ordered AlP₀.₈As₀.₂ (Imm2, no. 44) was studied in DFT-r2SCAN, where its cell parameter a equals 3.899 Å, its lattice parameter b equals 19.49 Å, its cell parameter along the c axis equals 5.509 Å, its mass density equals 2.647 g/cm^3, its average distance from each atom to its closest neighbor equals 2.377 Å and its closest atom–atom distance equals 2.368 Å.
Neutral V_Cd in Be₃CdS₂Te₂ (R3m, no. 160) (32-atom cell, from the pure elements) was studied in MACE-MPA-0 (machine-learned potential), where its E_form equals 1.31 eV.
Neutral V_O (next to 1 Hf and 1 Zr) in ordered Hf₀.₂₅Zr₀.₇₅O₂ (I-42m, no. 121) (24-atom cell, from the pure elements) was studied in revTPSS (remark: doubtful: it includes the strain energy of another functional's geometry), where its E_form equals 6.07 eV.
SiSn (P-6m2) was studied in DFT-r2SCAN, where its computed bandgap energy equals 0.37 eV.
PtPdSe₄ (P2₁/c, no. 14) was studied in DFT-PBEsol, where its cell parameter a equals 7.809 Å, its lattice parameter b equals 5.729 Å, its cell parameter along the c axis equals 5.862 Å, its mass density equals 7.818 g/cm^3, its average distance from each atom to its closest neighbor equals 2.421 Å and its β (conventional cell) equals 90.77 deg.
In experiments on C (phase not stated), the band gap is 5.48 eV (extrapolated to 0 K). Within WC, carbon (R-3m, no. 166) is found to have a computed bandgap energy of 0.00 eV.
In2ScGaAl4O12 (P1) was studied in optB88-vdW, where its electron effective mass m* equals 0.35 m₀.
Within DFT-PBE, Ti₂GeO₆ (C2, no. 5) is found to have a volume per atom of 18.2 Å³/atom.
Within DFT-PBEsol, palladium diselenide (Pa-3, no. 205) is found to have a cell parameter a of 6.153 Å.
a CuSi₂N₃(110) slab (Cmc2₁, no. 36) (14.2 Å film) was studied in DFT-r2SCAN, where its E_vac − E_CBM equals 2.22 eV.
Sn₂CGe (R3m, no. 160) was studied in PBE+D3(BJ) (remark: doubtful), where its Fermi-surface average of v_F equals 4.640 10⁵ m/s.
The (010) surface of GeSi2N4 (P21/m) (4.5 Å film) was studied in DFT (LDA) (remark: doubtful: it includes the strain energy of another functional's geometry), where its surface energy equals 2.98 J/m^2.
a Ni₃Al₄(001) slab (C2/m, no. 12) (4.5 Å film) was studied in RPBE (remark: doubtful: it includes the strain energy of another functional's geometry), where its surface energy equals 1.46 J/m^2.
Within revPBE+D3(BJ), a sheet of Si2CO2 (I-4m2) (3 layers) is found to have an energy of cleavage of 0.53 J/m^2.
Within DFT-PBEsol, Ga₃AsSb₂ (Pm, no. 6) is found to have a computed energy separation between the highest filled and lowest empty states of 0.000 eV.
Within PBE+D3(BJ), a sheet of BiSbSeTe₂ (R3m, no. 160) (1 layer) (remark: doubtful) is found to have a VBM depth below vacuum of 5.13 eV.
a cesium platinum iodide(111) slab (Fm-3m, no. 225) (6.5 Å film) was studied in CHGNet 0.3.0 (machine-learned potential), where its surface energy equals 0.02 J/m^2.
Within DFT-r2SCAN, neutral V_Nb in Hf₃Nb₂C₅ (C2/m, no. 12) (30-atom cell, from the pure elements) is found to have an E_form of 7.28 eV.
Within DFT (LDA), ordered KNaSi₀.₂₅Ge₀.₇₅As₂ (C2, no. 5) is found to have an electron effective mass m* of 0.13 m₀.
As measured, ZnSe (F-43m) has a volume of 22.76 Å³/atom (diffraction). Within DFT-PBE, ZnSe (I-4m2) is found to have a volume per atom of 23.6 Å³/atom.
a MnP-type nickel monosilicide(001) slab (8.5 Å film) was studied in DFT-PBE, where its average distance from each atom to its closest neighbor equals 2.283 Å, its slab thickness between the outermost nuclei equals 7.183 Å and its closest atom–atom distance equals 2.262 Å.
ordered Hf₀.₂₅Ti₀.₇₅O₂ (Pm, no. 6) was studied in DFT-HSE06, where its computed width of the largest electronic gap close to E_F equals 4.414 eV and its computed energy separation between the highest filled and lowest empty states equals 4.414 eV.
ordered RbK₀.₅Na₀.₅S₃ (Cm, no. 8) was studied in DFT-PBEsol (remark: doubtful: the cell and its end members may not have kept one structure), where its alloy formation enthalpy from the Cmc21 parent compounds RbKS₃ and RbNaS₃ equals 8.861 meV/atom.
A (0001) film of lead (about 12 Å thick, with Na for the outermost Pb) was studied in DFT-PBE (remark: doubtful), where its electronic DOS in a window of about ±0.2 eV centered on the Fermi energy equals 0.570 states/eV per atom.